First-principles data

At the HSE06 level, CsRb2CrH6 in Fm-3m shows a calculated lowest direct bandgap of 4.39 eV.

At the HSE06 level, VBeKTe₃ in P2₁/m, #11 shows a calculated lowest direct bandgap of 0.37 eV.

According to HSE06, LiFrPo in P4/nmm, #129 has a calculated lowest direct bandgap of 1.97 eV, a calculated Eg (with SOC) of 1.06 eV and a calculated direct band gap with SOC of 1.20 eV.

According to r²SCAN+rVV10, Ga₂ZnTe₂Se₂ in C2, #5 has a calculated lowest direct bandgap of 1.44 eV and a calculated Eg (with SOC) of 1.14 eV.

According to HSE06, GaCuTeS in Cc, #9 has a calculated lowest direct bandgap of 1.63 eV, a calculated Eg (with SOC) of 1.55 eV and a calculated direct band gap with SOC of 1.55 eV.

At the HSE06 level, V₂CrBaO₈ in P-3m1, #164 shows a calculated lowest direct bandgap of 2.35 eV.

At the r²SCAN+rVV10 level, C₈H₂O₃Cl₂ in C2/c, #15 shows a calculated lowest direct bandgap of 2.74 eV.

According to HSE06, Cu2NbV3(PO4)6 in P1 has a calculated lowest direct bandgap of 0.29 eV.

According to HSE06, CoYCsS₃ in Cmcm, #63 has a calculated lowest direct bandgap of 2.57 eV.

According to HSE06, RbNa2Cu3As2 in R-3m has a calculated lowest direct bandgap of 1.21 eV and a calculated Eg (with SOC) of 1.16 eV.

According to HSE06, C12H24CdCl6N4O2 in P-1 has a calculated lowest direct bandgap of 3.89 eV and a calculated Eg (with SOC) of 3.86 eV.

At the HSE06 level, CrCuBaTe₃ in P2₁/m, #11 shows a calculated lowest direct bandgap of 0.58 eV.

According to HSE06, Tl₅CsO₈ in C2/m, #12 has a calculated lowest direct bandgap of 1.31 eV, a calculated Eg (with SOC) of 1.24 eV and a calculated direct band gap with SOC of 1.31 eV.

According to HSE06, In3AlF6 in Fmmm has a calculated lowest direct bandgap of 1.85 eV and a calculated Eg (with SOC) of 1.75 eV.

According to HSE06, AuCdKS₂ in P2/c, #13 has a calculated lowest direct bandgap of 3.42 eV, a calculated Eg (with SOC) of 2.92 eV and a calculated direct band gap with SOC of 3.32 eV.

According to HSE06, TlAlMo2O8 in P-3m1 has a calculated lowest direct bandgap of 5.32 eV, a calculated Eg (with SOC) of 5.19 eV and a calculated direct band gap with SOC of 5.25 eV.

At the HSE06 level, UYSr₂S₆ in P2₁/c, #14 shows a calculated lowest direct bandgap of 2.65 eV.

According to HSE06, VCaTlCl₆ in P312, #149 has a calculated lowest direct bandgap of 2.64 eV and a calculated Eg (with SOC) of 2.64 eV.

According to r2SCAN, NbSr₂N₃ in Cmc2₁, #36 has a calculated lowest direct bandgap of 2.87 eV.

At the HSE06 level, CsC₃ON₃ in P2₁/c, #14 shows a calculated lowest direct bandgap of 3.85 eV and a calculated Eg (with SOC) of 3.76 eV.

According to HSE06, ZnKAsCl₆ in P312, #149 has a calculated lowest direct bandgap of 4.41 eV, a calculated Eg (with SOC) of 4.30 eV and a calculated direct band gap with SOC of 4.30 eV.

At the HSE06 level, InSbO₄ (indium antimonate) in P2₁/c, #14 shows a calculated lowest direct bandgap of 2.94 eV, a calculated Eg (with SOC) of 2.94 eV and a calculated direct band gap with SOC of 2.94 eV.

According to GW (G₀W₀@r²SCAN), ordered Ga₀.₅Al₁.₅O₃ in P-1, #2 has a calculated lowest direct bandgap of 7.24 eV, a quasiparticle residue at the top of the valence band of 0.80, a QP weight at the CBM of 0.86, a calculated Eg (with SOC) of 7.05 eV and a calculated direct band gap with SOC of 7.24 eV. Measurements on Ga0.5Al1.5O3 (alloy, R-3c) find a band gap of 7.88 eV (film, XPS energy-loss onset).

At the HSE06 level, AgCrO4 in P21/c shows a calculated lowest direct bandgap of 1.70 eV.

According to r²SCAN+rVV10, C₁₄H₁₃NO₆ in P-1, #2 has a calculated lowest direct bandgap of 1.69 eV.

At the r²SCAN+U level, Li4ZnMnO6 in C2 shows a calculated lowest direct bandgap of 0.53 eV.

According to HSE06, SrO₂ (strontium peroxide) in I4/mmm, #139 has a calculated lowest direct bandgap of 4.68 eV and a calculated Eg (with SOC) of 4.67 eV.

According to HSE06, Sn₂FrCl₅ in I4/mcm, #140 has a calculated lowest direct bandgap of 3.93 eV, a calculated Eg (with SOC) of 3.80 eV and a calculated direct band gap with SOC of 3.86 eV.

According to r²SCAN+rVV10, InHgTeI in P3m1, #156 has a calculated lowest direct bandgap of 1.15 eV and a calculated Eg (with SOC) of 1.00 eV.

According to HSE06, Li₂CuO₂ (lithium cuprate) in C2/m, #12 has a calculated lowest direct bandgap of 3.84 eV.

According to GW (G₀W₀@r²SCAN), TaFeSr₂O₆ in P2₁/c, #14 has a calculated lowest direct bandgap of 3.26 eV, a calculated Eg (with SOC) of 3.19 eV, a quasiparticle residue at the top of the valence band of 0.75 and a QP weight at the CBM of 0.68. Measurements on TaFeSr2O6 (alloy, Pnma) find a band gap of 2.08 eV (nanostructure, diffuse reflectance).

According to HSE06, Pa₂N₃F in C2/m, #12 has a calculated lowest direct bandgap of 2.98 eV, a calculated Eg (with SOC) of 2.89 eV and a calculated direct band gap with SOC of 2.93 eV.